Computed values

EuNi5As3 (Cmcm) was studied in r2SCAN (remark: the magnetic order is undecided), where its max. atomic moment equals 6.76 μB, its magnetic polarization J equals 0.00 T, its abs((N_↑ − N_↓)/(N_↑ + N_↓)) at E_F equals 0.0 % and its min(E_non-FM) − E_FM equals 0.0 meV per magnetic atom. As measured, it has a saturation moment per atom of 0.82 μB (orthorhombic LaCo5P3-type, in a saturating field, isothermal magnetisation). trigonal TaTi₃P₄ (P3m1) was studied in r2SCAN, where its density equals 5.97 g/cc, its cohesion energy equals 5.63 eV atom⁻¹ and its DOS at the Fermi level equals 0.348 per eV per atom. monoclinic RuPS (P2₁/c) was studied in PBE, where its computed lowest direct bandgap equals 1.40 eV. cubic AgTlCs₂F₆ (Fm-3m) was studied in r2SCAN+rVV10, where its mean atomic volume equals 19 Å3/atom. Within an optimally tuned hybrid with spin-orbit coupling, orthorhombic ThAgKS₃ (Cmcm) is found to have a computed energy gap of 4.0 eV. Within r2SCAN, tetragonal LiSiBO₄ (I-4) (no spin) is found to have a density of 2.77 g/cc and a cohesion energy of 6.17 eV atom⁻¹. orthorhombic U₂InSe₆ (Immm) was studied in r2SCAN, where its formation energy equals -1.1 eV atom⁻¹. orthorhombic Mn₇O₆F₂ (Imm2) (element: Mn) was studied in PBEsol+U+V (U and V by linear response), where its maximum local magnetic moment (PBEsol+U+V) equals 4.18 μB. monoclinic AlSb₂Te₂BrCl₄ (C2/c) was studied in r2SCAN+rVV10, where its density equals 4.29 g/cc, its formation energy with respect to competing phases equals -9 meV per atom and its cohesion energy equals 3.14 eV atom⁻¹. Within PBEsol+DMFT at 600 K with a fixed double counting, paramagnetic, orthorhombic BeMn₂B₂ (Immm) (double counting: fixed, kelvin: 600) is found to have a PM-state E_gap (DMFT) of 0.0 eV, a DMFT mass enhancement 1/Z of 2.5, a Sommerfeld coefficient γ per formula unit from DMFT of 37.7 mJ/(mol K²), a DMFT long-time local moment along one axis in the paramagnetic state, maximum over sites of 1.0 μB and a largest instantaneous local magnetic moment along one axis from DMFT of 2.13 μB. Within r2SCAN, monoclinic OsSc₄Cl₅ (C2/m) is found to have a magnetic moment per atom of 0.0 μB/atom. Within PBE, orthorhombic CoZn₂O₄ (Imma) is found to have a mean atomic volume of 10 Å3/atom. Within HSE06, cubic Al₂HgSe₄ (Fd-3m) is found to have a computed energy gap of 1.4 eV. Within PBE, tetragonal Ti₃La₃Ba₂O₁₂ (P4/mmm) is found to have a magnetic moment per atom of 0.0 μB/atom. trigonal Sc₄YSi₃ (P-31m) was studied in PBE, where its density equals 3.51 g/cc, its formation energy with respect to competing phases equals 37 meV per atom, its cohesion energy equals 5.02 eV atom⁻¹ and its DOS at the Fermi level equals 0.69 per eV per atom. hexagonal PdEu₂Si₃ (P6/mmm) was studied in r2SCAN, where its density equals 6.40 g/cc, its formation energy with respect to competing phases equals -86 meV per atom, its cohesion energy equals 4.55 eV atom⁻¹ and its DOS at the Fermi level equals 0.75 per eV per atom.